* C14H8CuP6O2 (P-1, no. 2), at 3 GPa: r2SCAN meta-GGA near-Fermi-level density of states (DOS, window half-width ≈ 0.4 eV) 0.090 states/eV per atom
* IrPt2PdSi4 (Pm): r2SCAN+rVV10 (remark: doubtful: it includes the strain energy of another functional's geometry) heat of formation -0.7 eV/atom
* YNbN2 (P-6m2, no. 187): r2SCAN meta-GGA near-Fermi-level density of states (DOS, window half-width ≈ 0.4 eV) 0.288 states/eV per atom, energy relative to the P63/mmc ordering 168.7 meV per atom
* C3Cl3BrN2S3 (P21/m, no. 11): TASK calculated bandgap energy 2.3 eV
* ScTaZr6 (P-6m2, no. 187): DFT (PBEsol) near-Fermi-level density of states (DOS, window half-width ≈ 0.2 eV) 1.049 states/eV per atom
* manganese(II) molybdate (C2/c, no. 15): HSE06 hybrid DFT (remark: not the ground state; doubtful: it includes the strain energy of another functional's geometry) heat of formation -1.9 eV/atom [experiment: MnMoO4 (C2/m): formation enthalpy -1190 kJ/mol (298 K, thermochemical tables)]
* Pt2GeSn (Fdd2, no. 43): r2SCAN+SOC (remark: doubtful: it includes the strain energy of another functional's geometry) energy relative to the Pmmn ordering 11.69 meV per atom
* Cs2TaOBr5 (I4mm, no. 107): DFT-LDA calculated E_g (direct) 1.919 eV